* pyrite-type manganese disulfide: PBE0 V/N 19.0 Å³ per atom; vs experiment: volume 18.76 Å³/atom (diffraction)
* Cs2ZnGe3S8 (P21/c), on the r2SCAN+rVV10 structure: r2SCAN0 (remark: it relaxed far from the starting structure) calculated smallest direct band-gap energy E<sub>g</sub>,dir 4.18 eV
* chalcopyrite magnesium silicon phosphide (I-42d): r²SCAN V/N 20.9 Å³ per atom; vs experiment: volume 20.65 Å³/atom (diffraction)
* YTe<sub>3</sub> (yttrium tritelluride) (Cmcm): GGA-PBE longitudinal velocity of sound 2.43 km s⁻¹, transverse sound velocity v<sub>t</sub> 1.37 km s⁻¹, θ<sub>D</sub> 98.1 K; vs experiment: Debye temperature 183.8 K (single crystal, calorimetric, relaxation calorimetry)
* cubic Laves phase Ru<sub>2</sub>La: DFT-LDA spin magnetic moment μ<sub>S</sub> on the lanthanum atom 0.00 μ_B, spin magnetic moment μ<sub>S</sub> on the ruthenium atom 0.00 μ_B
* C15 Cr<sub>2</sub>Zr (Fd-3m): r²SCAN shear modulus (isotropic average) 49.4 GPa, orientation-averaged Young's modulus 123 GPa, Poisson coefficient ν in the isotropic approximation 0.250
* cesium indium chloride CsInCl<sub>3</sub> (I4/m): DFT-LDA cell length a 16.452 Å, unit-cell edge length c 10.726 Å
* B1 iron(II) oxide: revTPSS ΔH<sub>f</sub> -0.93 eV/atom; vs experiment: formation enthalpy -272 kJ/mol
* scheelite LLF: r2SCANh elastic stiffness coefficient c<sub>33</sub> 186 GPa, elastic stiffness coefficient c<sub>44</sub> 43.8 GPa, elastic stiffness coefficient c<sub>66</sub> 22.8 GPa
* claudetite I (arsenic(III) oxide): r2SCANh ΔH<sub>f</sub> -1.26 eV/atom; vs experiment: formation enthalpy -654.8 kJ/mol (claudetite (monoclinic))
* A15 Nb3Ge (Pm-3n): r2SCAN0 V/N 16.8 Å³ per atom; vs experiment: volume 17.25 Å³/atom (diffraction)
* CdMoTeO<sub>6</sub> (cadmium telluromolybdate) (P-42<sub>1</sub>m): HSE06+D3 (remark: D3 may have made this false) ΔH<sub>f</sub> -1.49 eV/atom
* RbPb2Cl5 (P21/c), on the r2SCAN+rVV10 structure: HSE06 with spin-orbit coupling calculated smallest direct band-gap energy E<sub>g</sub>,dir 4.09 eV; vs experiment: band gap 4.83 eV (monoclinic)
* D023 ZrAl3 (I4/mmm): DFT-LDA cell length a 3.953 Å, unit-cell edge length c 17.049 Å; vs experiment: a = 4.011, c = 17.32 Å (ZrAl3 type (DO23))
* Ga<sub>3</sub>Ce<sub>3</sub>Ge<sub>2</sub>O<sub>10</sub>S<sub>3</sub> (P-62c), on the r2SCAN structure: r2SCAN0 calculated smallest direct band-gap energy E<sub>g</sub>,dir 4.46 eV
* spinel zinc gallate (Fd-3m): RPBE calculated bandgap 2.24 eV
* B2 AlPd: revPBE cell length a 3.092 Å; vs experiment: a = 3.046 Å (CsCl type (B2), high-temperature form, X-ray diffraction)
* alpha-VIr (Cmmm): r2SCANh cell length a 5.726 Å, unit cell dimension b 6.741 Å, unit-cell edge length c 2.815 Å; vs experiment: a = 5.791, b = 6.756, c = 2.796 Å (diffraction, on the paper's own axes)
* C15 Cr<sub>2</sub>Nb (Fd-3m): revTPSS elastic stiffness coefficient c<sub>33</sub> 324 GPa, elastic stiffness coefficient c<sub>44</sub> 75.4 GPa, elastic stiffness coefficient c<sub>66</sub> 75.4 GPa
* MnP-type platinum silicide: AM05 ΔH<sub>f</sub> -0.75 eV/atom; vs experiment: formation enthalpy -120 kJ/mol (298.15 K)
* NdB<sub>6</sub> (neodymium hexaboride) (Pm-3m): GGA-PBEsol shear modulus (isotropic average) 111 GPa, orientation-averaged Young's modulus 277 GPa, Poisson coefficient ν in the isotropic approximation 0.245, elastic stiffness coefficient c<sub>11</sub> 479 GPa, elastic stiffness coefficient c<sub>12</sub> 32.3 GPa, elastic stiffness coefficient c<sub>13</sub> 32.3 GPa; vs experiment: C11 469 GPa (single crystal, 200 K, ultrasonic), C12 73 GPa (single crystal, 200 K, ultrasonic)
* InTe (Fm-3m): revPBE zone-center transverse-optic mode frequency ω<sub>TO</sub> 70.8 1/cm
* NiSO<sub>4</sub> (nickel(II) sulfate) (Cmcm): revTPSS V/N 10.8 Å³ per atom; vs experiment: volume 10.68 Å³/atom (diffraction)
* SnCs<sub>2</sub>P<sub>2</sub>Se<sub>6</sub> (P2<sub>1</sub>/c): GGA-PBE cell length a 10.474 Å, unit cell dimension b 13.431 Å, unit-cell edge length c 11.315 Å, ∠(a, c) 94.68 degrees